MgK2ZnH5F (I4mm) by PET-MAD-S 1.6 (machine-learned potential) → Voigt–Reuss–Hill shear modulus 28.38 GPa, E_VRH 69.14 GPa, ω_max(Γ) of the simulation cell 1397 cm⁻¹, Voigt-Reuss-Hill Poisson ratio ν_VRH 0.218, polycrystalline longitudinal elastic wave velocity vl 5.490 km/s, shear sound speed (polycrystalline) 3.296 km/s
orthorhombic Ge3Si7 (#44), uniaxial strain ∥ [010]: +1% by Tersoff (force field) → wavenumber of the lowest-lying optical phonon at the Brillouin zone centre (negative if imaginary) 103.8 cm⁻¹
CaIn3 (Pm-3m) by PBEsol+D3(BJ) (remark: doubtful) → average Fermi velocity 9.590 10⁵ m/s
orthorhombic Br4KPdRb (#47), under +2.25% shear between [001] and [100] by WC → theoretical band-gap energy 1.2 eV
tetragonal diindium pentatelluride (#87), -4.5% biaxial strain parallel to (001) by HSE06 → volume 33 Å3/atom [lab value: unstrained In2Te5 (C2/c): volume 35.19 Å³/atom (diffraction)]
Zn5S2SeTe2 (I-4m2) by PBEsol (remark: without LO-TO splitting) → highest Γ-point phonon frequency 295 cm⁻¹
tetragonal Ag2LaMg2 (#139) by PBEsol → wavenumber of the lowest-lying optical phonon at the Brillouin zone centre (negative if imaginary) 82.64 cm⁻¹, phonon-limited in-plane resistivity ρab at 300 K 16.76 micro-ohm cm, phonon-induced electrical resistivity in the c direction at 300 K 18.60 micro-ohm cm, electron-phonon coupling parameter 0.382, electron MFP at 300 K 6.836 nm
La2GaSe (R-3m) by SOGGA → volume 28 Å3/atom